* CsSnIClBr [Pmmm], SL with (m, n) = (1, 1): PET-OMat-S (machine-learned potential) formation energy from the elements -1.35 eV atom⁻¹
* TaNbN$_2$ [Pmm2], SL with (m, n) = (2, 2): DFT-PBE formation energy from the elements -1.14 eV atom⁻¹
* GeSiO$_4$ [P2$_1$]: MACE-MPA-0+D3(BJ) (machine-learned potential) formation energy from the elements -2.40 eV atom⁻¹
* Ti$_4$Ta$_2$AlCrC$_4$ [P$\bar{3}$m1], SL with (m, n) = (2, 2): DFT-PBE (remark: doubtful: it includes the strain energy of another functional's geometry) formation energy from the elements -0.65 eV atom⁻¹
* In$_2$GaAlAs$_4$ [Pm]: PET-OMat-S (machine-learned potential) formation energy from the elements -0.29 eV atom⁻¹
* La$_6$LuSc [Pmm2], SL with (m, n) = (1, 1): r2SCAN+SOC (remark: doubtful: it includes the strain energy of another functional's geometry) formation energy from the elements 0.05 eV atom⁻¹
* PtCoSi$_2$ [Pmc2$_1$]: DFT-PBEsol (remark: doubtful: it includes the strain energy of another functional's geometry) formation energy from the elements -0.70 eV atom⁻¹
* TiNbTa$_2$Si$_8$ [C222], SL with (m, n) = (2, 2): DFT-r2SCAN formation energy from the elements -0.48 eV atom⁻¹
* HfSiO4 [I41md]: DFT-PBE (remark: doubtful: it includes the strain energy of another functional's geometry) formation energy from the elements -2.96 eV atom⁻¹ [experiment: HfSiO4 (I41/amd): formation enthalpy -2050 kJ/mol (powder, 298 K, drop solution calorimetry)]
* FeCoPtNi [Pmmm]: DFT-PBE formation energy from the elements -0.15 eV atom⁻¹
* YSc2N3 [P-3m1]: DFT-PBEsol formation energy from the elements -1.98 eV atom⁻¹
* Pd$_2$SnGe [Pmn2$_1$]: DFT-PBE (remark: doubtful: it includes the strain energy of another functional's geometry) formation energy from the elements -0.48 eV atom⁻¹